| crystal | symmetry | system | method | remark | result | lab value |
|---|---|---|---|---|---|---|
| CoC2N2S2 | C2/m | - | rVV10 | - | net magnetic moment 0.1 μB/atom | - |
| MnP-type palladium monogermanide (010) | Pnma | thickness t = 3.6 Å | PBEsol | doubtful: it includes the strain energy of another functional's geometry | surface energy 1.2 J/m2 | - |
| TiIrSi2 (010) | Pmc2_1 | thickness t = 9.3 Å | PBEsol | - | mean distance to the nearest neighbour 2.385 Å; distance between the film's outermost nuclei 8.744 Å; shortest distance between two atoms 2.297 Å | - |
| copper(II) oxide (101) | P4_2/mmc | thickness t = 5.1 Å | PBE+D3(BJ) | - | work function 5.6 eV | CuO (C2/c): work function = 5.34 eV (photoelectric threshold of semiconductor, surface possibly not fully clean) |
| Bi2MnAlO6 | R3 | - | AM05 | doubtful | density of states within about 0.4 eV of the Fermi level 0.223 states/eV per atom; spin polarisation near the Fermi level 98.22 % | - |
| MoSSe | P-6m2 | - | HSEsol | - | calculated widest gap near the Fermi level 1.018 eV; calculated gap between filled and empty levels 1.018 eV | MoSSe (P3m1): optical gap = 1.68 eV (film, 1 layer, photoluminescence) |
| ilmenite cadmium metastannate (0001) | - | thickness t = 20.0 Å | vdW-DF2 | - | electron affinity 5.3 eV | - |
| TiMo4 | Fmmm | - | EAM (force field) | - | bulk modulus 218 GPa | - |
| α-V2O5 | Pmmn | (010) surface, 11.6 Å film | PBEsol | - | ionization energy 6.7 eV | - |
| Ga3AlAs4 | P1 | neutral As-on-Ga antisite (site 1 of 3), 32-atom cell, from the pure elements | PBE+D4 | doubtful: it includes the strain energy of another functional's geometry | formation energy 1.9 eV | - |
| rhombohedral graphite (carbon) | R-3m | isolated sheet, 3-layer stack | rev-vdW-DF2 | - | work function 4.5 eV | C (graphene, P63/mmc): work function = 4.6 eV (monolayer) |
| La2FeAlO6 | R-3 | (11-20) surface, 5.5 Å film | PBE | not the ground state | electron affinity 3.9 eV | - |
| BeAgGaS3 | P-1 | - | PBEsol | - | calculated band gap 2.0 eV | - |
| Ba2TiMnO6 | P4/mmm | - | MACE-MPA-0 (machine-learned potential) | not the ground state | elastic constant C44 111.5 GPa; highest zone-centre vibration of the computed cell 571.9 cm⁻¹ | - |
| ScGaO3 | C2/m | - | SevenNet-l3i5 (machine-learned potential) | - | bulk modulus 144 GPa | - |
| Ta4CN2 | I4/mmm | O substituting for N, dopant: O, 25% | r2SCAN | - | lattice constant a 4.420 Å; lattice constant c 8.641 Å; mean distance from the doped site to its 6 nearest neighbours 2.273 Å; change in volume per atom 0.447 % | - |
| zinc-blende cadmium sulphide (110) | - | thickness t = 12.6 Å | PBE | - | calculated band gap 1.5 eV | bulk CdS (sphalerite, F-43m): band gap = 2.4 eV |
| TaNbO5 | Amm2 | - | LDA | - | formation energy -3.1 eV/atom | - |
| Pt3ZnO6 | Cmmm | neutral interstitial H atom, 30 atoms per supercell | r2SCAN | - | largest shift of a host atom 0.081 Å | - |
| WAlN2 | P3m1 | (11-20) surface, 7.5 Å film | PBE | - | surface energy 1.3 J/m2 | - |
| Mn3Ir | P6_3/mmc | Mo substituting for Mn, dopant: Mo, 8.33% | PBE | doubtful | density of states within about 0.4 eV of the Fermi level 1.145 states/eV per atom; spin polarisation near the Fermi level -1.53 %; largest spin moment on one atom 1.142 μB | - |
| NbSiAs (100) | P4/nmm | thickness t = 5.2 Å | PBEsol | - | work function 4.6 eV | - |
| Pb3Se2Te (010) | C2/m | thickness t = 6.7 Å | PET-MAD-S 1.6 (machine-learned potential) | - | surface energy 0.5 J/m2 | - |
| ilmenite LN (10-11) | - | thickness t = 4.3 Å | HSE06@PBE | - | calculated smallest direct gap 5.190 eV | bulk LiNbO3 (R3c): smallest direct gap = 4.0 eV (single crystal, 298 K, direct transition) |